Simulation summary

Compound  Space group  Case  experimental value  Method  V/N [A^3/atom]
BSiPN4  R3  +4.5% biaxial strain in the (10-10) plane  -  optPBE-vdW  12.8
MgLa2GaN  P4/mmm, No. 123  -  -  r²SCAN-L  22.6
SrHfSb  I4/mmm, No. 139  -  -  MACE-MPA-0 (machine-learned potential)  29.1
ZrInGa2  I-4m2, No. 119  -  -  rev-vdW-DF2  19.2
PbCd2ZnSe4  Pm, No. 6  -  -  BEEF-vdW  30.7
Cs2HgTe  Fm-3m, No. 225  -  -  rMS-RPBEl  51.7
GeSi2  Imma, No. 74  biaxial ε_∥ = -2%, (001) plane  -  DFT (PBEsol)  20.3
BaPdGe3  I4mm, No. 107  -  -  DFT (r2SCAN)  21.8
VNi5  P-1, No. 2  -  -  DFT (r2SCAN)  10.7
Ge2P3N  P2_1, No. 4  -  -  DFT-LDA  15.7
Ge2STe2Se  Cm, No. 8  -  -  r²SCAN+D3(BJ)  32.2
SrInP  P3m1, No. 156  -  -  DFT (r2SCAN)  28.6
HfTiPd  P4/nmm, No. 129  -  -  vdW-DF3-opt2  17.4
InGaTe3  Cmc2_1, No. 36  uniaxial [100] strain of +1.5%  -  r²SCAN+D3(BJ)  32.4
N4I3BrCl4  P-1  -  -  r²SCAN+D3(BJ)  30.8
RuB2  Pmmn, No. 59  -  volume 8.97 Å³/atom (diffraction)  DFT (r2SCAN)  9.0